First-principles data

r²SCAN+D3 run on TiFe [Pm-3m] finished: compressional wave velocity vp = 7.37 km s⁻¹, S-wave velocity VS = 4.19 km s⁻¹, T_Debye = 593 K [experiment: Debye temperature = 529 K (CsCl type, Mossbauer lattice temperature from 78-295 K slope, bare Fe atom mass assumed, 57Fe Mossbauer recoil-free fraction)]
optB86b-vdW run on cubic ZrO2 [Fm-3m] finished: formation energy per atom = -3.60 eV per atom [experiment: ZrO2 (α, monoclinic, P21/c): formation enthalpy = -263.04 kcal/mol, or -3.8022 eV/atom (single crystal, 298.15 K)]
r²SCAN, corrected for spin-orbit coupling run on Cs2MgSn3Se8 [P212121] finished: calculated min. direct gap = 1.77 eV [experiment: band gap = 1.92 eV (orthorhombic)]
r²SCAN-L run on cubic aluminum nitride [F-43m, no. 216] finished: formation energy per atom = -1.53 eV per atom [experiment: AlN (P63mc): formation enthalpy = -76.1 kcal/mol, or -1.65 eV/atom (298 K, dissociation pressure)]
r²SCAN-L run on rock-salt KCl [Fm-3m] finished: average volume per atom = 30.5 Å³/atom [experiment: volume = 31.15 Å³/atom (diffraction)]
QSGW run on orthorhombic Ga2Na2GeS6 [Fdd2, no. 43], r²SCAN-relaxed geometry finished: calculated E_gap = 5.16 eV [experiment: band gap = 3.1 eV (orthorhombic)]
DD-r²SCANH with spin-orbit coupling run on alpha-zirconium tungstate, r²SCAN-relaxed geometry finished: calculated E_gap = 6.65 eV [experiment: band gap = 4.0 eV (powder)]
rVV10 run on monoclinic CuHgSe2O6 [P2_1/c, no. 14] finished: formation energy per atom = -0.74 eV per atom
PET-OMat (a learned potential that was trained on PBE), at its own relaxed structure and not DFT's run on β-sodium disulfide [P6_3/mmc, no. 194] finished: average volume per atom = 22.6 Å³/atom [experiment: Na2S2 (R-3m): volume = 26.23 Å³/atom (diffraction)]
PBE+D3 run on hexagonal Co3Nb [P6_3mc, no. 186] finished: spin moment at the Nb site = 0.21 μB, spin moment at the Co site = 1.38 μB
BLYP run on monoclinic V4Ba3O13 [C2/c, no. 15] (remark: it relaxed far from the starting structure) finished: formation energy per atom = -2.92 eV per atom
RPBE run on orthorhombic LuPrSe3 [Cmcm, no. 63] finished: formation energy per atom = -1.78 eV per atom